Formula  Symmetry  Method  Cell volume per atom [Å³/atom]  experiment
double perovskite Ba₂YTaO₆  Fm-3m, no. 225  r²SCAN0  15  -
C14 HfMn2  P63/mmc  r²SCAN+D3  16  volume = 14.79 Å³/atom (diffraction)
Cr2SiO4  Fddd  RPBE  12  volume = 10.89 Å³/atom (diffraction)
ZnSc2S4  Fd-3m  HSE  21  -